First-principles data

formula  symmetry  theory  average volume per atom [Å3/atom]  experimental value
titanium tungsten aluminum carbide Ti₂W₂AlC₃  P6₃/mmc  r²SCAN  12  -
hafnium oxysulfide  P4/nmm  r²SCAN+rVV10  13  -
BiAs3O6  R-3m  HSE  19  -
W₃Se₅S  Cmc2₁  r²SCAN  21  -
calcium copper gold nitride Ca₅Cu₄AuN₅  P4₂/m  r²SCAN  16  -
Pd2ZnAl2  P4/mbm  r²SCAN  15  -
perovskite CaRhO₃  Pnma  r²SCAN  11  -
titanium iron nickel silicide Ti₂Fe₂NiSi  Cmcm  r²SCAN  13  -
Na₅Cu₅O₆F₂  P2₁/m  r²SCAN  12  -
silver bismuth diselenide  Fd3̄m  r²SCAN  25  AgBiSe2 (R-3m): volume 24.77 Å³/atom (diffraction)
Ti2WSi6  C222  r²SCAN  14  -
MgTi₂O₂(PO₄)₂  P2₁/c  r²SCAN+rVV10  11  -